Simulation summary

Q: What does DFT-LDA give for InZn3AgO5 [P1] (remark: doubtful: the gap is so narrow that the bands may be crossed or inverted)?
A: The theoretical Eg is 0.02 eV.

Q: What does HLE17 give for MoY6O12 [R-3]?
A: The theoretical Eg is 2.29 eV.

Task: estimate the HSE06@PBE result for magnesite (MgCO3) [R-3c] (+1.5% biaxial strain in the (0001) plane, other dimensions held).
Answer: theoretical Eg 7.20 eV

Q: What does HSE give for TeS [P1]?
A: The theoretical Eg is 1.20 eV.

Q: What does GGA-PBEsol give for Nb6TiZr2 [Fmmm] (at a pressure of 6 GPa)?
A: The theoretical Eg is 0.00 eV.

Task: estimate the HSE result for AuLi2Si [F-43m].
Answer: theoretical Eg 0.00 eV

Q: What does HSE give for Nb4Ag3 [P6/mmm]?
A: The theoretical Eg is 0.00 eV.

Q: What does TASK give for Zn2CdCaS4 [Amm2]?
A: The theoretical Eg is 3.28 eV.

Q: What does AM05 give for GaZr2Sb3 [P-4m2]?
A: The theoretical Eg is 0.00 eV.

Q: What does HSE06@PBE give for RhNaRb2F6 [Fm-3m] (constrained to the K2NaRhF6 lattice)?
A: The theoretical Eg is 4.44 eV.

Task: estimate the DD-r²SCANH result for rhombohedral Al4C3 [R-3m] (-4.5% uniaxial strain along [1-100], other dimensions held).
Answer: theoretical Eg 1.98 eV
In experiments on unstrained Al4C3 (R-3m), the band gap is 2.0 eV (approximate value).

Task: estimate the HSE result for Sc4HgAs4Se [R3m] (+3% strain along [11-20], no Poisson relaxation).
Answer: theoretical Eg 2.11 eV

Task: estimate the r²SCAN result for La2Rh3Ge [R-3m] (-1.5% biaxial strain in the (0001) plane).
Answer: theoretical Eg 0.00 eV

Task: estimate the r²SCAN result for TaNb3Au2 [Amm2].
Answer: theoretical Eg 0.00 eV

Task: estimate the HSE result for Ga4AsP3 [P-43m].
Answer: theoretical Eg 1.96 eV
As measured, GaP0.75As0.25 (alloy, F-43m) has a band gap of 2.12 eV (300 K, indirect, single-crystal epitaxial film, optical measurement).

Task: estimate the r²SCAN+SOC result for Al3BAs3Sb [P3m1].
Answer: theoretical Eg 0.00 eV

Task: estimate the HISS result for AlMoTi [P63/mmc].
Answer: theoretical Eg 0.00 eV

Task: estimate the HISS result for ordered Mg0.2Cd0.8Se0.2Te0.8 [Imm2].
Answer: theoretical Eg 2.03 eV

Task: estimate the HSE result for ordered In0.8Ga0.2As0.4P0.6 [R3m].
Answer: theoretical Eg 0.69 eV

Task: estimate the BLYP result for PdK2O2 [Cmc21].
Answer: theoretical Eg 1.50 eV

Q: What does HSE give for Nb2V3Fe [R-3m] (-1.5% biaxial strain in the (0001) plane)?
A: The theoretical Eg is 0.00 eV.

Task: estimate the optB88-vdW result for ilmenite CdSnO3 [R-3] (+2.4% biaxial strain in the (10-10) plane, other dimensions held).
Answer: theoretical Eg 0.96 eV
Measurements on unstrained CdSnO3 (ilmenite, R-3) find a band gap of 3.07 eV.

Task: estimate the SCAN+rVV10 result for Au2V [I4/mmm] (remark: not the ground state).
Answer: theoretical Eg 0.00 eV

Q: What does HSE give for TiTa3Si2 [Fmm2] (+0.5% biaxial strain in the (001) plane)?
A: The theoretical Eg is 0.00 eV.

Task: estimate the HISS+SOC result for AgCaGe [P63/mmc].
Answer: theoretical Eg 0.00 eV

Q: What does PBEsol+SOC give for W3Nb2Zr [P4/mmm] (constrained to the MoNb2W3 lattice)?
A: The theoretical Eg is 0.00 eV.

Task: estimate the HSE result for CuLuSi [P63mc] (+2% (0001) biaxial strain).
Answer: theoretical Eg 0.00 eV

Task: estimate the DFT-LDA result for Al3NiPtIr [P4mm].
Answer: theoretical Eg 0.00 eV

Q: What does vdW-DF2 give for ScBa2AsS6 [Fm-3m]?
A: The theoretical Eg is 0.00 eV.

Q: What does RS-DDH give for BeZnSe2 [P3m1] (-1.5% uniaxial strain along [0001])?
A: The theoretical Eg is 3.53 eV.

Task: estimate the DSH result for dilithium oxide [Fm-3m] ([001] axis strained uniaxially by +4.5%).
Answer: theoretical Eg 8.76 eV
In experiments on unstrained Li2O (Fm-3m), the band gap is 8.0 eV (single crystal).

Task: estimate the HSE result for α-PbO2-type tin(IV) oxide (+1.6% (001) biaxial strain).
Answer: theoretical Eg 2.93 eV
As measured, SnO2 (Pbcn) has a band gap of 3.74 eV (film, optical transmission).